Calculated properties

Q: What does r2SCAN meta-GGA give for ScAgZrS4 (Imma) (remark: without LO-TO splitting)?
A: The highest zone-center phonon frequency is 362 cm-1.

Q: What does HSE06 hybrid DFT give for Sr4SnTe5 (R-3m) (remark: without LO-TO splitting)?
A: The highest zone-center phonon frequency is 161 cm-1.

Q: What does DFT (PBEsol) give for PbCu2O3 (Cmmm) (on the lattice of BaCu2O3) (remark: doubtful: a control may not isolate what it is meant to, or may not be quite as described; without LO-TO splitting)?
A: The highest zone-center phonon frequency is 613 cm-1.

Task: estimate the PET-OMat-S (machine-learned potential) result for CrW2 (C2/m) (remark: without LO-TO splitting).
Answer: highest zone-center phonon frequency 266 cm-1

Task: estimate the DFT-LDA result for alpha-Ti (P63/mmc) (+1.5% shear, axes [11-20] and [1-100]) (remark: without LO-TO splitting).
Answer: highest zone-center phonon frequency 214 cm-1

Q: What does SevenNet-l3i5 (machine-learned potential) give for BeZn3Se2Te2 (Pmm2) (remark: without LO-TO splitting)?
A: The highest zone-center phonon frequency is 443 cm-1.

Q: What does r2SCAN meta-GGA give for V2Au (C2/m) (remark: without LO-TO splitting)?
A: The highest zone-center phonon frequency is 306 cm-1.

Task: estimate the HSE06 hybrid DFT result for FeSb2 (I4/mcm) (remark: doubtful; without LO-TO splitting).
Answer: highest zone-center phonon frequency 163 cm-1
As measured, FeSb2 (orthorhombic Pnnm) has a highest zone-centre phonon of 269.1 cm⁻¹ (single crystal, 295 K, infrared reflectance).

Q: What does PET-OMat-S (machine-learned potential) give for Ba3La (Cmmm) (remark: without LO-TO splitting)?
A: The highest zone-center phonon frequency is 77 cm-1.

Task: estimate the r2SCAN meta-GGA result for InB3As2SbP (Pm) (remark: without LO-TO splitting).
Answer: highest zone-center phonon frequency 739 cm-1

Q: What does PET-OMat-S (machine-learned potential) give for LaAgCdAs2 (P3m1) (remark: without LO-TO splitting)?
A: The highest zone-center phonon frequency is 171 cm-1.

Q: What does r2SCAN+rVV10 give for PbSb2S4 (R-3m) (remark: without LO-TO splitting)?
A: The highest zone-center phonon frequency is 275 cm-1.

Q: What does HSE06 hybrid DFT give for AsGa3N4 (R3m) (remark: without LO-TO splitting)?
A: The highest zone-center phonon frequency is 639 cm-1.

Task: estimate the DFT (PBEsol) result for WRh2Al (I4/mmm) (remark: without LO-TO splitting).
Answer: highest zone-center phonon frequency 317 cm-1

Task: estimate the r2SCAN meta-GGA result for Al6MoWCo4 (I4/mmm) (remark: without LO-TO splitting).
Answer: highest zone-center phonon frequency 407 cm-1

Task: estimate the HSE06 hybrid DFT result for KNaTl2O2 (Cm) (remark: without LO-TO splitting).
Answer: highest zone-center phonon frequency 358 cm-1

Task: estimate the DFT-LDA result for K2ZnO2 (I4/mmm) (remark: without LO-TO splitting).
Answer: highest zone-center phonon frequency 786 cm-1

Q: What does DFT-LDA give for Mg5Y (Cmmm) (+3.6% shear strain between [001] and [100]) (remark: without LO-TO splitting)?
A: The highest zone-center phonon frequency is 250 cm-1.

Q: What does PET-OMAD-S (machine-learned potential) give for RuIrGa2 (Fm-3m) (remark: without LO-TO splitting)?
A: The highest zone-center phonon frequency is 214 cm-1.

Task: estimate the HSE06 hybrid DFT result for InAlGa2P4 (Amm2) (same cell size and shape as InAlGa2As4) (remark: without LO-TO splitting).
Answer: highest zone-center phonon frequency 360 cm-1

Task: estimate the PET-MAD-S 1.6 (machine-learned potential) result for Sr3PBr3 (Pm-3m) (remark: without LO-TO splitting).
Answer: highest zone-center phonon frequency 188 cm-1

Q: What does DFT (PBEsol) give for IrRhCdPb (F-43m) (remark: without LO-TO splitting)?
A: The highest zone-center phonon frequency is 164 cm-1.

Q: What does PET-OMAD-S (machine-learned potential) give for Ga2Al2NP3 (C2) (remark: without LO-TO splitting)?
A: The highest zone-center phonon frequency is 620 cm-1.

Q: What does r2SCAN meta-GGA give for Sc4BiSb3Se4 (I4mm) (remark: without LO-TO splitting)?
A: The highest zone-center phonon frequency is 237 cm-1.

Q: What does SevenNet-l3i5 (machine-learned potential) give for Sr2YAgS4 (P2/m) (remark: without LO-TO splitting)?
A: The highest zone-center phonon frequency is 275 cm-1.

Q: What does r2SCAN meta-GGA give for ordered PbSe0.8Te0.2 (R-3m) (-1% biaxial strain parallel to (0001)) (remark: without LO-TO splitting)?
A: The highest zone-center phonon frequency is 150 cm-1.

Task: estimate the DFT (PBEsol) result for LiAgMoO4 (I-4) (remark: without LO-TO splitting).
Answer: highest zone-center phonon frequency 870 cm-1

Task: estimate the BEEF-vdW result for CsRbK2Cl4 (P2/m) (remark: without LO-TO splitting).
Answer: highest zone-center phonon frequency 148 cm-1

Q: What does DFT (PBEsol) give for Ba2AlNbO6 (Fm-3m) (at 6 GPa) (remark: without LO-TO splitting)?
A: The highest zone-center phonon frequency is 794 cm-1.

Task: estimate the r2SCAN+D3(BJ) result for InNbO4 (F-43m) (remark: without LO-TO splitting).
Answer: highest zone-center phonon frequency 993 cm-1
In experiments on InNbO4 (P2/c), the highest zone-centre phonon is 817 cm⁻¹ (powder, Raman spectroscopy).

Task: estimate the r2SCAN meta-GGA result for MgCu5 (Cmmm) (on the lattice of MgNi5) (remark: without LO-TO splitting).
Answer: highest zone-center phonon frequency 365 cm-1

Q: What does PET-OMat-S (machine-learned potential) give for LaAuGa6 (P4/mmm) ((100) biaxial strain, ε∥ = +2%, ε⊥ = 0) (remark: without LO-TO splitting)?
A: The highest zone-center phonon frequency is 226 cm-1.